Simulation summary

Compound, Symmetry, System, Functional, Remark, Result, observed
tetragonal FePt3Ni12, "I4/mmm, No. 139", "neutral Ni vacancy (VNi) (next to 8 Ni and 4 Pt), calculated in a cell of 32 atoms", r²SCAN, -, density of states within about 0.4 eV of the Fermi level 0.917 states/eV per atom; spin polarisation near the Fermi level -66.32 %; net spin moment of the cell 26.72 μB; largest spin moment on one atom 3.265 μB, -
trigonal FeCo2Ni, "P3m1, No. 156", -, PBEsol, doubtful, density of states within about 0.4 eV of the Fermi level 1.194 states/eV per atom; spin polarisation near the Fermi level -29.89 %; shear modulus (Hill average) 109.7 GPa; Young's modulus (Hill average) 283.2 GPa; elastic constant C11 402.1 GPa; elastic constant C12 180.2 GPa, -
cubic lead(II) metasilicate, "Pm-3m, No. 221", -, vdW-DF, -, bulk modulus 178 GPa, PbSiO3 (P2/c): bulk modulus = 52 GPa (synchrotron X-ray diffraction in a diamond anvil cell with helium)
pyroxene-type BiGaO3, -, "(001) facet, 19.8 Å thick", r²SCAN, -, surface energy 1.42 J/m2, -
Ca2Zn3GaGe4, P-4m2, "neutral Zn-on-Ge antisite (site 3 of 3), 30-atom cell", AM05, -, density of states within about 0.4 eV of the Fermi level 0.286 states/eV per atom, -
magnesium metasilicate post-perovskite, -, "Br substitutional on O (BrO) (site 2 of 2), on 1 of 36 sublattice sites", HSE06, doubtful: it includes the strain energy of another functional's geometry, substitution energy 11.20 eV, -
orthorhombic TiSnS3Se, "Imm2, No. 44", "Sb substitutional on Se (SbSe), on 1 of 6 sublattice sites", PBEsol, -, substitution energy 0.88 eV, -
Cd2Hg2SSe3, P3m1, "As substituting for S, 1 in 4", rMS-RPBEl, -, theoretical gap between filled and empty levels 0.000 eV, -
hexagonal Ti4GeC2Bi, "P-6m2, No. 187", "(11-20) facet, 4.7 Å thick", HSE06, doubtful: it includes the strain energy of another functional's geometry, surface energy 1.88 J/m2, -
V4Mo4Cr, I4/mmm, -, MACE-MPA-0 (machine-learned potential), -, elastic constant C44 74.58 GPa; Poisson's ratio (Hill average) 0.343; longitudinal speed of sound in a polycrystal 7.041 km/s; transverse speed of sound in a polycrystal 3.438 km/s; elastic Debye temperature 472.5 K, -
cubic MnCoPtZn, "F-43m, No. 216", "neutral Co vacancy (VCo), calculated in a cell of 32 atoms", r²SCAN, -, density of states within about 0.4 eV of the Fermi level 0.576 states/eV per atom; spin polarisation near the Fermi level -33.54 %; net spin moment of the cell 40.01 μB; largest spin moment on one atom 3.839 μB, -
hexagonal TaW3N4, "P-6m2, No. 187", "(11-20) facet, 7.2 Å thick", PBEsol, -, surface energy 2.29 J/m2, -
Hf3Ti7Ga3Sb3, P-62m, "In substituting for Sb, 1 in 6", PBEsol, -, substitution energy 1.34 eV, -
tetragonal FeNbGe2, "P4/nmm, No. 129", "vanadium substitutional on Nb, on 1 of 8 sublattice sites", r²SCAN, -, density of states within about 0.4 eV of the Fermi level 0.360 states/eV per atom; spin polarisation near the Fermi level -31.59 %; net spin moment of the cell 24.24 μB; largest spin moment on one atom 2.867 μB, -
PdNiSn, -, "(010) film, about 9 Å thick (on the ordered crystal's own axes)", HSE06, -, work function 4.55 eV, -
tetragonal Be12W, "I4/mmm, No. 139", "neutral Be vacancy (VBe) (12-fold site), 52-atom supercell, W-rich conditions", HSE06, doubtful: it includes the strain energy of another functional's geometry, formation energy 1.65 eV, -